DFT results

Calculations on RbCs₆SiAs₇S₁₅ (P1) with r²SCAN+rVV10 yield a compression modulus of 14 GPa.

Calculations on Ga₂InAs₃ (Cmc2₁) with r²SCAN+rVV10 yield a compression modulus of 69 GPa.

Calculations on CuNi₂Si (I4/mmm) with DFT (r2SCAN) yield a compression modulus of 218 GPa.

Calculations on TiMnSr₄O₈ (Cmmm) with r²SCAN+U yield a compression modulus of 139 GPa.

Calculations on Ti₁₆N₁₇ (P6̄m2) with DFT (r2SCAN) yield a compression modulus of 292 GPa.

With DFT (r2SCAN), we obtain for Cs3BS3 (R-3c) a compression modulus of 14 GPa.

Calculations on SnPtGe (R3̄m) with DFT (r2SCAN) yield a compression modulus of 77 GPa.

With DFT (r2SCAN), we obtain for MoLaN₃ (Pna2₁) a compression modulus of 153 GPa.

With DFT (PBEsol), we obtain for Pt₃NiCs₂Ge₄ (C222) a compression modulus of 40 GPa.

Calculations on FeNiTe (R3m) with DFT (r2SCAN) yield a compression modulus of 107 GPa.

With DFT (r2SCAN), we obtain for gahnite (zinc aluminate) a compression modulus of 213 GPa. In experiments on ZnAl2O4 (Fd-3m), the bulk modulus is 201.7 GPa (normal spinel, high-pressure powder X-ray diffraction).

Calculations on AlTlS₂ (C2/c) with r²SCAN+rVV10 yield a compression modulus of 40 GPa.

Calculations on AlNaGe (P4/nmm) with r²SCAN+rVV10 yield a compression modulus of 43 GPa.

With DFT (r2SCAN), we obtain for ScHf4TaSi4 (P4/mnc) a compression modulus of 154 GPa.

With r²SCAN+rVV10, we obtain for Sc₅GeTa₁₈S₃₆ (P312) a compression modulus of 97 GPa.

With DFT (r2SCAN), we obtain for CaYAlO4 (I4mm) a compression modulus of 180 GPa.

With DFT (r2SCAN), we obtain for In₃Ir (P4₂/mnm) a compression modulus of 96 GPa.

Calculations on RhAlBiYO₆ (P1̄) with DFT (r2SCAN) yield a compression modulus of 205 GPa.

Calculations on Bi3SnTa3WO16 (P-1) with DFT (r2SCAN) yield a compression modulus of 100 GPa.

Calculations on Hf₆Ge₇Se₇ (I4/mmm) with r²SCAN+rVV10 yield a compression modulus of 101 GPa.

Calculations on BeZr₃Si₃ (Cmcm) with DFT (r2SCAN) yield a compression modulus of 145 GPa.

With DFT (r2SCAN), we obtain for silicon mononitride (P6₃/mmc) a compression modulus of 83 GPa.

Calculations on BeLiSb (P6₃mc) with r²SCAN+rVV10 yield a compression modulus of 60 GPa.

Calculations on HgMg₃B₆O₁₃ (Cmm2) with DFT (r2SCAN) yield a compression modulus of 177 GPa.